Simulation summary

orthorhombic perovskite ScNdO<sub>3</sub> was studied in HSE06+D3, where its K<sub>0</sub> equals 184 GPa. Within AM05, WNa<sub>3</sub>O<sub>4</sub>Cl [P4/nmm] is found to have an a of 7.573 Å and a length of lattice vector c of 5.384 Å. Experiment gives it a = 7.518, c = 5.36 Å (293 K, diffraction). orpiment (As<sub>2</sub>S<sub>3</sub>) (on the r2SCAN+rVV10 structure) was studied in G₀W₀@r2SCAN, plus r2SCAN's shift by spin-orbit coupling, where its calculated bandgap equals 2.98 eV. Experiment gives it a band gap of 2.5 eV (monoclinic). YbB6 [Pm-3m] was studied in r2SCAN+rVV10, where its magnetization M equals 0.00 μB per atom.